Simulation summary

r²SCAN run on RbPF6 (R-3) finished: computed minimum vertical band gap = 8.566 eV
GGA-PBE run on Sn3SiGe2 (Imm2, no. 44), ε_biax = +2% in the (001) plane, all other strains zero (remark: doubtful) finished: density of states within about 0.2 eV of the Fermi energy = 0.122 states/eV per atom
MACE-MPA-0 (machine-learned potential) run on SrCaRu2O6 (Amm2) (remark: without LO-TO splitting) finished: highest-frequency Γ mode without LO–TO splitting = 552 cm^-1
r2SCAN+rVV10 run on Ca2SrP2O8 (R-3m, no. 166), +3.6% [0001] uniaxial strain finished: energy relative to the unstrained structure = 8.561 meV atom⁻¹, longitudinal stress in uniaxial tension (+) or compression (−) = 6.425 GPa
GGA-PBE run on In4AlGaN6 (Cm) finished: direction-averaged hole mass mh (harmonic mean) = 0.157 m0
PBE+D3(BJ) run on SnPtS4 (P3m1, no. 156), ε_biax = +1.6% in the (0001) plane, all other strains zero finished: average nearest-neighbour interatomic distance = 2.500 Å, shortest bond length from S to its first coordination sphere = 2.416 Å, longest S–X distance (X = first-shell neighbor) = 2.585 Å
GGA-PBE run on NaCl-type cadmium(II) sulfide, 3 GPa finished: one-third of the trace of the high-frequency dielectric tensor = 8.994, polarization-averaged long-wavelength refractive index = 2.999, birefringence Δn (ne − no) = 0.000; vs lab value: CdS (P63mc) at ambient pressure: size of the birefringence = 0.03 (single crystal); CdS (phase not stated) at ambient pressure: refractive index = 2.5 (average index, visible); CdS (wurtzite, P63mc) at ambient pressure: electronic permittivity = 5.2 (298 K)
GGA-PBEsol run on Ti2Te2P, 2D sheet finished: work function φ = 4.97 eV
r2SCAN+rVV10 run on NbMoS3Se, sheet, -1.5% uniaxial strain along a shortest lattice vector (remark: doubtful) finished: work function φ = 6.14 eV
GGA-PBE run on KNaLi2Se2 (P4mm, no. 99), ε_biax = +2% in the (001) plane, all other strains zero finished: static relative permittivity = 14.5
HSE06@PBE run on HfZrO4 (P21), -0.8% biaxial strain in the (100) plane finished: computed bandgap energy = 5.64 eV
MACE-MPA-0 (machine-learned potential) run on beta-gallia (C2/m, no. 12), +2% (001) biaxial strain finished: average volume per atom = 11.3 Å³ per atom; vs lab value: unstrained Ga2O3 (C2/m): volume = 10.44 Å³/atom (273 K, diffraction)